When triclinic C$_4$H$_5$N$_3$O$_2$ (P1, no. 1) (at a pressure of 6 GPa) is calculated with rVV10, the average volume per atom is 8 Å³/atom. In experiments on C4H5N3O2 (P1) at ambient pressure, the volume is 9.69 Å³/atom (105 K, diffraction).
We ran r2SCAN on rhombohedral CdNiF$_6$ (R-3, no. 148) (+2% axial strain in the [0001] direction) and found that its average volume per atom is 12 Å³/atom.
When trigonal In$_3$Ni$_2$ (P-3m1, no. 164) is calculated with PBEsol, the average volume per atom is 17 Å³/atom. In the lab, it shows a volume of 17.65 Å³/atom (diffraction).
We ran r2SCAN+D3(BJ)-ATM on triclinic C$_{13}$H$_{16}$Ru (P-1, no. 2) (at a pressure of 2 GPa) and found that its average volume per atom is 8 Å³/atom. As measured, C13H16Ru (P-1) at ambient pressure has a volume of 8.54 Å³/atom (100 K, diffraction).
When α-tellurium dioxide (P4$_1$2$_1$2, no. 92) (+2% isotropic strain within the (001) plane) is calculated with LAK, the average volume per atom is 16 Å³/atom. Experiment gives unstrained TeO2 (P41212) a volume of 14.66 Å³/atom (diffraction).
We ran PBEsol on tetragonal β-bismuth oxide (+1% axial strain in the [110] direction) and found that its average volume per atom is 17 Å³/atom. In experiments on unstrained Bi2O3 (P-421c), the volume is 16.91 Å³/atom (diffraction).
We ran PBEsol on monoclinic ordered Sr$_{0.5}$Ca$_{0.5}$P$_2$ (C2, no. 5) (at a pressure of 2 GPa) and found that its average volume per atom is 20 Å³/atom.
When orthorhombic AlCuTi$_2$ (Pmmm, no. 47) is calculated with r2SCAN, the average volume per atom is 15 Å³/atom.